DFT results

According to LDA, FeNiGa6 (Pmn21) (remark: doubtful: it includes the strain energy of another functional's geometry) has a formation energy of -0.3 eV atom⁻¹.

According to rVV10, a neutral Na vacancy in NaH3O2 (Pbca) (48-atom cell, from the pure elements) has an E_form of 4.7 eV.

At the BEEF-vdW level, the (100) surface of WCoPt2 (I4/mmm) (3.8 Å film) shows a WF of 5.3 eV.

According to PBEsol+DMFT, Cr3Si-type Ti3Pt has a highest long-lived on-site d-electron moment in the paramagnetic (PM) phase of 0.204 μB and a max. instantaneous d moment of 1.642 μB.

At the PBEsol level, InSeO3F (P21/m) (remark: without LO-TO splitting) shows a highest Γ-point phonon frequency of 832 cm^-1.

According to LDA, a (010) film of Cd4ZnS5 (about 10 Å thick ({110} on the underlying cubic axes), with O for the outermost S) has an electron affinity of 4.9 eV.

At the HSE12s level, the (001) facet of TeSe (P212121) (thickness t = 16.8 Å) (remark: doubtful: this k-mesh is coarse for a metal) shows an electron affinity of 4.1 eV.

According to MACE-MPA-0 (machine-learned potential), neutral antisite Ni on the As sublattice in CoNiAs (Pnma) (pure-element reservoirs, 24-atom supercell) has an E_form of 1.8 eV.

At the PBEsol level, Na2LiCa6N3Te3 (C2/m) (remark: doubtful: it relaxed to a cell whose proportions differ from the given one's by over 8%) shows a formation energy of -1.1 eV atom⁻¹.

According to r²SCAN, BaLaAgS3 (P21/m) has an a-axis length of 7.407 Å, a b lattice parameter of 4.310 Å and a c-axis lattice parameter of 9.659 Å.

According to r²SCAN, YScAlIn3Te6 (C2) has a ρ of 5.585 g/cm³, an average nearest-neighbour interatomic distance of 3.006 Å, an a-axis length of 7.450 Å, a b lattice parameter of 12.85 Å, a c-axis lattice parameter of 8.276 Å and an angle between the a and c axes of the conventional cell of 107.4 deg.

At the PBEsol level, Cu2ZnIn2Se4S (Cm) shows a vt (polycrystal) of 2.095 km/s and a Debye temperature from elastic wave velocities of 245.9 K.

According to PBEsol, As-site Al in LaPtAs (P63/mmc) (substituted fraction x = 1/12) has a density of states within about 0.4 eV of the Fermi energy of 0.353 states/eV per atom.

According to r²SCAN, Zr substituting for Sc (site 1 of 3) in Sc3MnS6 (R3) (1 in 9) has an energy of substitution of -0.2 eV.

At the PBEsol level, InNbO4 (C2) shows a conduction-band effective mass of 2.36 m_e.

At the PBEsol level, the (100) facet of perovskite SrIrO3 (thickness t = 8.4 Å) (remark: doubtful: the cells may differ in a second way, such as a distortion that only some of them made, so their differences needn't come from the stated change) shows a WF of 4.5 eV. Experimentally, SrIrO3 (orthorhombic perovskite, Pnma) has a work function of 5.3 eV (film, XPS secondary electron cut-off).

At the PET-OMat-S (machine-learned potential) level, Co4NiPtAl6 (C2/m) shows a polycrystalline shear modulus in the Voigt-Reuss-Hill approximation of 60.39 GPa, a VRH-averaged elastic modulus E of 161.5 GPa, a highest zone-center phonon frequency of the computed cell of 384.5 cm^-1, an alloy formation enthalpy from the Cmmm parent compounds Co2PtAl3 and Co2NiAl3 of 4.933 meV per atom, a νH of 0.337 and a longitudinal sound velocity vl (polycrystalline) of 5.790 km/s.

At the HSE12+SOC level, the (100) surface of Cd2HgSe2Te (Imm2) (11.0 Å film) shows a calculated electronic band gap of 1.6 eV.

At the r2SCAN+D3(BJ) level, Bi-site Ge (site 3 of 4) in Bi4Sb2S2Te7 (P1) (substituted fraction x = 1/8) (remark: doubtful: it includes the strain energy of another functional's geometry) shows an energy of substitution of 0.9 eV.

At the r²SCAN level, La-site Ba in SrLa2O4 (Cmcm) (25% Ba doping) shows an a-axis length of 3.602 Å, a b lattice parameter of 12.18 Å, a c-axis lattice parameter of 11.40 Å, an average of the 6 shortest interatomic distances from the doping site of 2.686 Å and a ΔV/V (per-atom volumes) of 2.777 %.

According to PBEsol, the (010) surface of Rb2PdO2 (Immm) (6.1 Å film) has a surface energy γ of 0.5 J/m².

According to rVV10, a neutral vacancy on the Pt sublattice (site 2 of 3) in Pt5PdSe12 (C2/m) (pure-element reservoirs, 36-atom supercell) has an E_form of 2.7 eV.

At the MACE-MPA-0 (machine-learned potential) level, HfGeN2O (Cc) shows a bulk modulus B0 of 44 GPa.

At the OFR2 level, a neutral vacancy on the Pt sublattice (next to 12 Pt) in MoPt7 (I4/mmm) (40-atom supercell) shows a density of states within about 0.4 eV of the Fermi energy of 1.151 states/eV per atom.

According to r²SCAN, Cd substituting for Al (site 2 of 2) in GaAl3N4 (P-4m2) (1 in 24) has an a-axis length of 3.133 Å, a c-axis lattice parameter of 8.813 Å, an average of the 4 shortest interatomic distances from the doping site of 2.164 Å and a ΔV/V (per-atom volumes) of 1.406 %.

At the r²SCAN level, Hf3Co4Si4 (Immm) shows a formation energy of -0.8 eV atom⁻¹.

According to r2SCAN+SOC, the (010) facet of V9W (P21/m) (thickness t = 4.2 Å) (remark: doubtful: it includes the strain energy of another functional's geometry) has a surface energy γ of 2.8 J/m².

At the rVV10 level, a neutral H interstitial in Ti2WMoS8 (Imm2) (24-atom cell, from the pure elements) shows an E_form of 0.0 eV.

At the r²SCAN level, the (11-20) facet of Hf4InGaN2 (P-6m2) (thickness t = 4.8 Å) shows an average nearest-neighbour interatomic distance of 2.305 Å, a film thickness measured between the outermost atomic centers of 3.246 Å and a separation of the closest pair of atoms of 2.064 Å.

According to r²SCAN, AuAg6In2 (C2/m) has an a-axis length of 9.489 Å, a b lattice parameter of 4.148 Å and a c-axis lattice parameter of 8.914 Å.

At the r²SCAN level, a neutral vacancy on the Mg sublattice (next to 8 Mg) in Mg5Sc3 (I4/mmm) (32-atom host supercell, Mg-rich regime) shows an E_form of 1.6 eV.

According to r²SCAN, Te-site S (site 1 of 3) in Sc4SiTe3 (P2/c) (substituted fraction x = 1/12) has a density of states within about 0.4 eV of the Fermi energy of 0.453 states/eV per atom.